| crystal | space group | system | method | remark | volume per atom [Å³ per atom] | measured |
|---|---|---|---|---|---|---|
| scandium indium nitride Sc2InN3 | Pmmm | - | PET-OMat-S (machine-learned potential) | - | 12.0 | - |
| Pd5Pb | C2/m | - | PBEsol | - | 15.7 | - |
| sodium lithium beryllium antimonide NaLiBe2Sb2 | C2/m | - | PET-OMat-S (machine-learned potential) | - | 20.0 | - |
| sodium silver gold sulfide NaAg2AuS2 | C2/m | - | r²SCAN | - | 25.3 | - |
| B2 FeAl | - | - | HSE06 | doubtful | 13.4 | volume 12.32 Å³/atom (diffraction) |
| In4AlAsSb4 | R3m | - | PBEsol | - | 32.2 | - |
| gallium sulfide Ga2S3 | Cm | - | PBEsol | - | 23.5 | Ga2S3 (Cc): volume 21.34 Å³/atom (294 K, diffraction) |
| cadmium zinc oxide CdZn2O3 | Imm2 | - | LDA | - | 12.8 | - |
| TaNi2Cu | P4/mmm | - | OFR2 | - | 12.5 | - |
| tetragonal LaC2 | I4/mmm | - | r²SCAN | - | 17.1 | volume 16.95 Å³/atom (diffraction) |
| Mg-La-Ag compound MgLaAg2 | R-3m | - | mBEEF | - | 24.0 | - |
| MgAt2 | P42/nmc | - | r2SCAN+D4 | - | 44.0 | - |
| La-Rh compound La2Rh | R-3m | (0001) biaxial strain, ε = -1.6% | PBEsol | - | 29.8 | - |
| WP4 | C2/m | - | vdW-DF3-opt1 | - | 16.4 | - |
| barium yttrium zirconium oxide Ba2YZrO6 | C2/m | (001) biaxial strain, ε = -1.2% | MACE-MPA-0 (machine-learned potential) | - | 16.2 | - |
| LiNa2SbSeS3 | Cm | - | r²SCAN | - | 23.8 | - |